Simulation summary

formula & symmetry & system & theory & remark & result & measured \\
\hline
InAs & - & (110) film, about 11 Å thick & PBEsol & - & electron affinity (EA) 4.23 eV & - \\
ZnSnPAs & No. 160 & - & PET-OMAD-S (machine-learned potential) & without LO-TO splitting & highest phonon wavenumber at q = 0 (without LO–TO splitting) 316 1/cm & - \\
Pt$_{5}$Au$_{3}$ & No. 139 & - & EAM (force field) & - & incompressibility 143 GPa & - \\
B2 LiAg (110) surface & - & 6.7 Å film & PBE & - & average nearest-neighbor distance ⟨d$_{NN}$⟩ 2.700 Å; film thickness (nucleus to nucleus) 4.706 Å; closest atom–atom distance 2.642 Å & - \\
bcc molybdenum (110) surface & - & 8.9 Å film & PBEsol & doubtful: it includes the strain energy of another functional's geometry & γ$_{surf}$ 3.18 J m-2 & Mo (bcc, Im-3m): mean surface energy = 2.2 J/m² \\
SnGe$_{3}$Si$_{2}$N$_{8}$ & No. 6 & neutral Ge-site vacancy (site 1 of 3), 28-atom cell & PBEsol & - & M$_{tot}$ per cell 3.999 μ_B; largest local spin magnetic moment μ$_{spin}$ 0.957 μ_B & - \\
Ga$_{2}$TeSe & No. 156 & - & PBE+D3(BJ) & - & lattice parameter along the a axis 3.943 Å; lattice parameter c 16.15 Å & - \\
thallium indium disulfide-II & No. 166 & - & HSE06 & - & calculated minimum direct band gap 1.755 eV & TlInS2 (monoclinic layered, C2/c): smallest direct gap = 2.28 eV (300 K, optical measurements) \\
AlGa$_{3}$P$_{4}$ & No. 215 & - & PBEsol & - & lattice parameter along the a axis 5.446 Å & - \\
Hf$_{2}$Se$_{3}$Te & No. 11 & neutral O in an interstitial position, 24-atom cell, from the pure elements & PBE & doubtful: it includes the strain energy of another functional's geometry & formation energy -1.93 eV & - \\
MgCd$_{2}$ZnTe$_{4}$ & No. 82 & - & PBE & - & lattice parameter along the a axis 6.485 Å; lattice parameter c 12.97 Å & - \\
Mo2SSe3 & P-6m2 & neutral Se-on-Mo antisite (site 2 of 3), 36-atom cell, from the pure elements & BLYP & doubtful: it includes the strain energy of another functional's geometry & formation energy 5.99 eV & - \\
GeTiO$_{3}$ & - & Sb replacing Ge in a sheet, 1 in 6 & MACE-MPA-0 (machine-learned potential) & - & substitution energy 0.34 eV & - \\
La$_{4}$InSnGe$_{4}$ & No. 83 & - & PBE+D3(BJ) & - & density of states N(E) averaged over approximately E$_{F}$ ± 0.4 eV 0.481 states/eV per atom & - \\
In$_{3}$AlGa$_{4}$As$_{8}$ & No. 6 & - & PET-OMAD-S (machine-learned potential) & - & average volume per atom 24.7 Å³ per atom & - \\
MgSiO$_{3}$ (magnesium metasilicate) & No. 12 & (100) facet, 20.8 Å film & HSE06@PBE & - & calculated minimum direct band gap 4.971 eV & bulk MgSiO3 (enstatite, Pbca): band gap = 8.8 eV (300 K, normal-incidence specular reflectance) \\
wurtzite indium nitride & - & - & RPBE & - & calculated energy band gap 0.00 eV & band gap = 0.7 eV (photoluminescence) \\
ThRu$_{2}$Ge$_{2}$ & No. 139 & As replacing Ge, 1 in 10 & PBEsol & - & density of states N(E) averaged over approximately E$_{F}$ ± 0.4 eV 0.480 states/eV per atom & - \\
3R-MoSSe & No. 160 & two-dimensional crystal, 2 layers & HSE06 & doubtful & electron affinity (EA) 3.47 eV & - \\
ScBiSb2Se3Te3 & - & Pb substituting for Sb (next to 2 Se and 4 Te) in a sheet, 1 in 4 & vdW-DF-cx & doubtful & M$_{tot}$ per cell 0.393 μ_B; largest local spin magnetic moment μ$_{spin}$ 0.050 μ_B & - \\
W$_{5}$Mo$_{2}$ (100) surface & No. 69 & 7.9 Å film & PBE & - & density of states N(E) averaged over approximately E$_{F}$ ± 0.2 eV 0.952 states/eV per atom & - \\
CdZn$_{5}$O$_{6}$ & No. 25 & - & PBE0@PBE & - & calculated largest energy gap near the Fermi level 2.696 eV; calculated HOMO-LUMO energy gap ΔE$_{HL}$ 2.696 eV & - \\
KNaPdH$_{4}$ & No. 119 & - & r2SCAN & doubtful & harmonic mean of the directional hole effective masses 3.163 m_e & - \\
C11b niobium disilicide (001) surface & No. 139 & 12.2 Å film & LDA & - & average nearest-neighbor distance ⟨d$_{NN}$⟩ 2.552 Å; film thickness (nucleus to nucleus) 10.30 Å; closest atom–atom distance 2.496 Å & - \\